When TlAgSe2 (P-31m) is measured, the volume is 28.01 Å³/atom (diffraction).
Task: estimate the OFR2 result for TlAgSe2 (P-31m).
Answer: average volume per atom 27.5 Å^3/atom

In experiments on NdN (Fm-3m), the volume is 16.90 Å³/atom (diffraction).
Q: What does PBE0 give for NdN (neodymium(III) nitride) (Fm-3m)?
A: The average volume per atom is 17.0 Å^3/atom.

Experimentally, AsSeI (P21/c) has a volume of 30.09 Å³/atom (diffraction).
Task: estimate the AM05 result for AsSeI (P21/c).
Answer: average volume per atom 54.4 Å^3/atom

When Fe2SiO4 (Pnma) is measured, the volume is 10.98 Å³/atom (diffraction).
Q: What does AM05 give for fayalite (iron(II) orthosilicate)?
A: The average volume per atom is 10.3 Å^3/atom.

Task: estimate the r2SCAN+D3 result for chalcopyrite copper gallium ditelluride.
Answer: average volume per atom 26.8 Å^3/atom

Measurements on CdCr2O4 (Fd-3m) find a volume of 11.34 Å³/atom (diffraction).
Q: What does rev-vdW-DF2 give for cubic spinel cadmium dichromium tetraoxide?
A: The average volume per atom is 11.4 Å^3/atom.

When BaO2 (I4/mmm) is measured, the volume is 16.33 Å³/atom (diffraction).
Task: estimate the DFT (LDA) result for tetragonal barium dioxide.
Answer: average volume per atom 15.4 Å^3/atom

Task: estimate the vdW-DF3-opt2 result for CaZn2 (Imma).
Answer: average volume per atom 20.5 Å^3/atom

Experiment gives BeI2 (I41/acd) a volume of 33.01 Å³/atom (diffraction).
Task: estimate the DFT-PBEsol result for BeI2 (I41/acd).
Answer: average volume per atom 33.8 Å^3/atom

Q: What does DFT-HSE06 give for YNiAl2 (Cmcm)?
A: The average volume per atom is 17.7 Å^3/atom.

Task: estimate the revPBE+D3 result for α-titanium aluminium carbide 312.
Answer: average volume per atom 12.1 Å^3/atom

Measurements on CeB6 (Pm-3m) find a volume of 10.14 Å³/atom (298 K, diffraction).
Task: estimate the optB88-vdW result for CeB6 (cerium hexaboride) (Pm-3m).
Answer: average volume per atom 10.0 Å^3/atom